DFT (PBE) run on Ge2 Se1 Sn2 Te3 in Pm finished: calculated lowest direct band-gap energy E_dir = 0.391 eV
r2SCAN+rVV10 run on Mo1 Se4 Te4 W3 in Pm finished: calculated lowest direct band-gap energy E_dir = 1.031 eV
rigid-ion Morse (force field) run on Al1 O3 Sc1 in R3c, -1.5% biaxial strain in the (0001) plane (remark: without LO-TO splitting) finished: highest Γ-point phonon frequency = 846 1/cm
HSE06@PBE run on Mg1 S3 Zn2 in P3m1 finished: calculated lowest direct band-gap energy E_dir = 3.347 eV
DFT (PBEsol) run on Co2Mn in I4/mcm finished: formation enthalpy = 0.3 eV per atom
r2SCAN meta-GGA run on Ca3 F8 Mg1 in Cmmm finished: calculated lowest direct band-gap energy E_dir = 7.247 eV
MEAM (force field) run on Fe4Ni in R-3m (remark: without LO-TO splitting) finished: highest Γ-point phonon frequency = 255 1/cm
DFT (PBEsol) run on rock salt HgTe finished: crystallographic density D_x = 10.08 g/cm³, mean nearest-neighbour (NN) spacing = 3.001 Å, length of lattice vector a = 6.002 Å, smallest separation between any mercury atom and another atom = 3.001 Å; vs experimental value: HgTe (F-43m): density = 8.079 g/cm³ (single crystal, 290 K)
MS2 run on La1 O7 Si2 Y1 in C2 (remark: doubtful: it includes the strain energy of another functional's geometry) finished: formation enthalpy = -3.4 eV per atom
DFT (PBE) run on Ru2 Si2 Y1 in I4/mmm finished: wavenumber of the lowest-lying optical phonon at the Brillouin zone centre (negative if imaginary) = 136.0 1/cm
r2SCAN meta-GGA run on Ba1 Te3 Ti1 in P63/mmc, -1% biaxial strain in the (0001) plane finished: density of states within about 0.2 eV of the Fermi energy = 0.398 states/eV per atom, strain energy per atom = 1.512 meV/atom, average in-plane stress (tensile positive) = -0.733 GPa
HSE06@PBE run on Al4 Mg3 N8 Zn3 in C2 finished: calculated lowest direct band-gap energy E_dir = 3.428 eV
DFT (PBE) run on tetragonal PbTiO3 in P4mm, at 4 GPa finished: volume = 13 A^3/atom; vs experimental value: PbTiO3 (P4mm) at ambient pressure: volume = 12.63 Å³/atom (diffraction)
DFT (PBEsol) run on Al1 As1 In2 P2 in P3m1 finished: bulk modulus = 68 GPa
DFT-LDA run on hcp Cd, +2.25% uniaxial strain along [11-20] finished: calculated bandgap = 0.0 eV; vs experimental value: unstrained Cd (P63/mmc): band gap = 0 eV (a metal, no gap)
HSE06@PBE run on Bi2Se2Te, sheet, -0.75% biaxial strain in its plane finished: E_vac − E_CBM = 4.6 eV